DFT results

Stillinger-Weber (force field) gives Cd5SSeTe3 (#160) a c44 of 22.47 GPa, a ν_VRH of 0.282, a speed of sound (longitudinal, polycrystalline) of 3.740 km s⁻¹, a transverse sound velocity vt of the polycrystalline aggregate of 2.059 km s⁻¹ and a Debye temperature from elastic constants of 218.2 K. PET-OMAD-S (machine-learned potential) predicts that Al2Se3 (#109) has a c44 of 19.92 GPa, a ν_VRH of 0.213, a speed of sound (longitudinal, polycrystalline) of 3.786 km s⁻¹, a transverse sound velocity vt of the polycrystalline aggregate of 2.287 km s⁻¹ and a Debye temperature from elastic constants of 250.0 K. SevenNet-l3i5 (machine-learned potential) predicts that Ti4AuTl3 (#123) (remark: doubtful: it relaxed to a cell whose proportions differ from the given one's by over 8%) has a c44 of 21.21 GPa, a ν_VRH of 0.417, a speed of sound (longitudinal, polycrystalline) of 3.333 km s⁻¹, a transverse sound velocity vt of the polycrystalline aggregate of 1.256 km s⁻¹ and a Debye temperature from elastic constants of 157.3 K. SevenNet-0 (machine-learned potential) predicts that Cs2N3Br (#127) has a c44 of 4.30 GPa, a ν_VRH of 0.264, a speed of sound (longitudinal, polycrystalline) of 2.313 km s⁻¹, a transverse sound velocity vt of the polycrystalline aggregate of 1.310 km s⁻¹ and a Debye temperature from elastic constants of 140.1 K. SevenNet-0 (machine-learned potential) gives TaWCo6 (#107) a c44 of 98.75 GPa, a ν_VRH of 0.382, a speed of sound (longitudinal, polycrystalline) of 5.297 km s⁻¹, a transverse sound velocity vt of the polycrystalline aggregate of 2.318 km s⁻¹ and a Debye temperature from elastic constants of 341.0 K. hybrid DFT (HSE06) gives Mn2AlZn (#123) (remark: doubtful) a c44 of 72.26 GPa, a ν_VRH of 0.229, a speed of sound (longitudinal, polycrystalline) of 5.326 km s⁻¹, a transverse sound velocity vt of the polycrystalline aggregate of 3.159 km s⁻¹ and a Debye temperature from elastic constants of 417.4 K. PET-MAD-S 1.6+D3(BJ) (machine-learned potential) gives KNaLiCu3P2 (#160) a c44 of 36.42 GPa, a ν_VRH of 0.273, a speed of sound (longitudinal, polycrystalline) of 4.554 km s⁻¹, a transverse sound velocity vt of the polycrystalline aggregate of 2.544 km s⁻¹ and a Debye temperature from elastic constants of 322.3 K. PET-MAD-S 1.6 (machine-learned potential) gives Cs2ScAlF4Cl4 (#139) a c44 of 23.94 GPa, a ν_VRH of 0.258, a speed of sound (longitudinal, polycrystalline) of 5.026 km s⁻¹, a transverse sound velocity vt of the polycrystalline aggregate of 2.871 km s⁻¹ and a Debye temperature from elastic constants of 336.5 K. PET-MAD-S 1.6+D3(BJ) (machine-learned potential) gives CO2 (#136) (at 1.5 GPa) a c44 of 12.94 GPa and a ν_VRH of 0.330. As measured, CO2 (Pa-3) at ambient pressure has a Poisson's ratio of 0.26 (80 K). MACE-MPA-0 (machine-learned potential) gives Pt5PdZn4 (#123) a c44 of 78.59 GPa, a ν_VRH of 0.337, a speed of sound (longitudinal, polycrystalline) of 4.193 km s⁻¹, a transverse sound velocity vt of the polycrystalline aggregate of 2.081 km s⁻¹ and a Debye temperature from elastic constants of 283.7 K. PET-MAD-S 1.6 (machine-learned potential) predicts that TaPt6Sn (#123) (on the lattice of TaPt6Ga) has a c44 of 98.44 GPa, a ν_VRH of 0.332, a speed of sound (longitudinal, polycrystalline) of 4.230 km s⁻¹, a transverse sound velocity vt of the polycrystalline aggregate of 2.120 km s⁻¹ and a Debye temperature from elastic constants of 284.9 K. PET-MAD-S 1.6 (machine-learned potential) predicts that Ti3Nb2V2N7 (R3m) has a c44 of 177.4 GPa, a ν_VRH of 0.296, a speed of sound (longitudinal, polycrystalline) of 8.229 km s⁻¹, a transverse sound velocity vt of the polycrystalline aggregate of 4.431 km s⁻¹ and a Debye temperature from elastic constants of 692.5 K. SevenNet-0 (machine-learned potential) predicts that CaLuSeS (#99) has a c44 of 24.37 GPa, a ν_VRH of 0.295, a speed of sound (longitudinal, polycrystalline) of 4.349 km s⁻¹, a transverse sound velocity vt of the polycrystalline aggregate of 2.345 km s⁻¹ and a Debye temperature from elastic constants of 275.1 K. MACE-MPA-0 (machine-learned potential) gives RbMg4P3 (#166) a c44 of 20.14 GPa, a ν_VRH of 0.277, a speed of sound (longitudinal, polycrystalline) of 5.661 km s⁻¹, a transverse sound velocity vt of the polycrystalline aggregate of 3.146 km s⁻¹ and a Debye temperature from elastic constants of 362.1 K. MACE-MPA-0 (machine-learned potential) gives Ag4CuAl5 (#123) a c44 of 11.10 GPa, a ν_VRH of 0.406, a speed of sound (longitudinal, polycrystalline) of 4.068 km s⁻¹, a transverse sound velocity vt of the polycrystalline aggregate of 1.621 km s⁻¹ and a Debye temperature from elastic constants of 216.8 K. DFT-PBEsol gives ScCu (#221) (on the lattice of ScAg) a c44 of 32.00 GPa, a ν_VRH of 0.242, a speed of sound (longitudinal, polycrystalline) of 4.310 km s⁻¹, a transverse sound velocity vt of the polycrystalline aggregate of 2.513 km s⁻¹ and a Debye temperature from elastic constants of 309.1 K. PET-OMat-S (machine-learned potential) predicts that Mn2Mo3Pt2Ni3 (#123) (on the lattice of Mn2Fe3Pt2Ni3) has a c44 of 177.2 GPa, a ν_VRH of 0.287, a speed of sound (longitudinal, polycrystalline) of 5.578 km s⁻¹, a transverse sound velocity vt of the polycrystalline aggregate of 3.048 km s⁻¹ and a Debye temperature from elastic constants of 432.7 K. PET-OMat-S (machine-learned potential) gives InAl4NP4 (#160) a c44 of 34.48 GPa, a ν_VRH of 0.338, an estimated Vickers hardness (empirical correlation) of 4.528 GPa, a speed of sound (longitudinal, polycrystalline) of 6.346 km s⁻¹, a transverse sound velocity vt of the polycrystalline aggregate of 3.140 km s⁻¹ and a Debye temperature from elastic constants of 388.6 K. DFT (r2SCAN) predicts that Ba2PtNiO6 (Fm-3m) has a c44 of 84.22 GPa, a highest spin moment of any atom of 1.730 Bohr magnetons, a ν_VRH of 0.292, a speed of sound (longitudinal, polycrystalline) of 5.396 km s⁻¹, a transverse sound velocity vt of the polycrystalline aggregate of 2.922 km s⁻¹ and a Debye temperature from elastic constants of 412.7 K. PET-OMat-S (machine-learned potential) gives In2Ga2PSb3 (#156) a c44 of 18.43 GPa, a ν_VRH of 0.299, an estimated Vickers hardness (empirical correlation) of 2.954 GPa, a speed of sound (longitudinal, polycrystalline) of 3.647 km s⁻¹, a transverse sound velocity vt of the polycrystalline aggregate of 1.952 km s⁻¹ and a Debye temperature from elastic constants of 206.8 K. MACE-MPA-0 (machine-learned potential) gives Mg3Cu2In2 (#166) a c44 of 20.58 GPa, a ν_VRH of 0.359, a speed of sound (longitudinal, polycrystalline) of 3.714 km s⁻¹, a transverse sound velocity vt of the polycrystalline aggregate of 1.743 km s⁻¹ and a Debye temperature from elastic constants of 216.5 K. DFT-PBEsol gives CdHg3Se4 (R3m) a c44 of 12.55 GPa, a ν_VRH of 0.372, a speed of sound (longitudinal, polycrystalline) of 3.093 km s⁻¹, a transverse sound velocity vt of the polycrystalline aggregate of 1.397 km s⁻¹ and a Debye temperature from elastic constants of 153.0 K. SevenNet-l3i5 (machine-learned potential) gives CaBi2SiO6 (R3) a c44 of 32.98 GPa, a ν_VRH of 0.368, a speed of sound (longitudinal, polycrystalline) of 4.200 km s⁻¹, a transverse sound velocity vt of the polycrystalline aggregate of 1.919 km s⁻¹ and a Debye temperature from elastic constants of 273.5 K. MACE-MPA-0 (machine-learned potential) predicts that Ba2SrTlO (#123) has a c44 of 29.57 GPa, a ν_VRH of 0.255, a speed of sound (longitudinal, polycrystalline) of 3.224 km s⁻¹, a transverse sound velocity vt of the polycrystalline aggregate of 1.848 km s⁻¹ and a Debye temperature from elastic constants of 191.6 K. SevenNet-0 (machine-learned potential) gives ZnY2SiN4 (#121) (on the lattice of ZnY2GeN4) a c44 of 47.06 GPa, a ν_VRH of 0.357, a speed of sound (longitudinal, polycrystalline) of 5.979 km s⁻¹, a transverse sound velocity vt of the polycrystalline aggregate of 2.822 km s⁻¹ and a Debye temperature from elastic constants of 381.1 K. PET-OMat-S (machine-learned potential) gives LaInWO6 (#149) a c44 of 46.26 GPa, a ν_VRH of 0.337, a speed of sound (longitudinal, polycrystalline) of 5.215 km s⁻¹, a transverse sound velocity vt of the polycrystalline aggregate of 2.586 km s⁻¹ and a Debye temperature from elastic constants of 352.2 K. PET-OMat-S (machine-learned potential) predicts that SnZnS2 (#164) has a c44 of 21.58 GPa, a ν_VRH of 0.373, a speed of sound (longitudinal, polycrystalline) of 4.188 km s⁻¹, a transverse sound velocity vt of the polycrystalline aggregate of 1.882 km s⁻¹ and a Debye temperature from elastic constants of 229.9 K. SevenNet-0 (machine-learned potential) predicts that V3CdN2 (#194) has a c44 of 13.05 GPa, a ν_VRH of 0.440, a speed of sound (longitudinal, polycrystalline) of 4.703 km s⁻¹, a transverse sound velocity vt of the polycrystalline aggregate of 1.534 km s⁻¹ and a Debye temperature from elastic constants of 229.0 K. DFT-PBEsol gives Ga6O (#166) a c44 of 28.73 GPa, a ν_VRH of 0.250, a speed of sound (longitudinal, polycrystalline) of 4.565 km s⁻¹, a transverse sound velocity vt of the polycrystalline aggregate of 2.636 km s⁻¹ and a Debye temperature from elastic constants of 318.9 K. SevenNet-0 (machine-learned potential) predicts that LiSr2RuO6 (#87) has a c44 of 30.20 GPa, a ν_VRH of 0.350, a speed of sound (longitudinal, polycrystalline) of 5.193 km s⁻¹, a transverse sound velocity vt of the polycrystalline aggregate of 2.493 km s⁻¹ and a Debye temperature from elastic constants of 361.9 K. PET-OMat-S+D3(BJ) (machine-learned potential) gives YAgSe2 (#113) a c44 of 29.80 GPa, a ν_VRH of 0.278, a speed of sound (longitudinal, polycrystalline) of 3.840 km s⁻¹, a transverse sound velocity vt of the polycrystalline aggregate of 2.130 km s⁻¹ and a Debye temperature from elastic constants of 246.7 K. DFT (r2SCAN) predicts that B2 RhFe (Pm-3m) (on the lattice of RhGa) has a c44 of 97.39 GPa, a highest spin moment of any atom of 3.388 Bohr magnetons, a ν_VRH of 0.323, a speed of sound (longitudinal, polycrystalline) of 5.628 km s⁻¹, a transverse sound velocity vt of the polycrystalline aggregate of 2.877 km s⁻¹ and a Debye temperature from elastic constants of 402.3 K. Measurements on unstrained RhFe (CsCl structure, Pm-3m) find an ordered moment of 3 μB (for Fe, neutron scattering).